Simulation summary

[HSE06+D3] rhombohedral CS14 [#166]: cell length a = 11.05 Å, c lattice constant = 11.88 Å, mass per unit volume = 1.829 g/cc, average distance from each atom to its closest neighbor = 1.939 Å, minimum first-shell distance around S = 1.542 Å, longest S bond length in the first coordination shell = 2.038 Å [lab value: a = 10.668, c = 11.551 Å (rhombohedral, single crystal, X-ray diffraction)]
[DFT-r2SCAN] rhombohedral Hg3CdMgS5 [#160], -3% biaxial strain in the (10-10) plane: cell length a = 4.232 Å, c lattice constant = 49.11 Å, mass per unit volume = 6.084 g/cc, average distance from each atom to its closest neighbor = 2.498 Å, minimum first-shell distance around Mg = 2.424 Å, longest Mg bond length in the first coordination shell = 2.492 Å
[DFT-HSE06] tetragonal Na4Fr4Te3Se [#107]: cell length a = 7.485 Å, c lattice constant = 17.25 Å, mass per unit volume = 4.969 g/cc, average distance from each atom to its closest neighbor = 3.356 Å, minimum first-shell distance around Te = 3.163 Å, longest Te bond length in the first coordination shell = 3.188 Å
[DFT-r2SCAN] Mg4P6N12S [I-43m]: cell length a = 8.285 Å, mass per unit volume = 2.822 g/cc, average distance from each atom to its closest neighbor = 1.742 Å [lab value: a = 8.286 Å (diffraction)]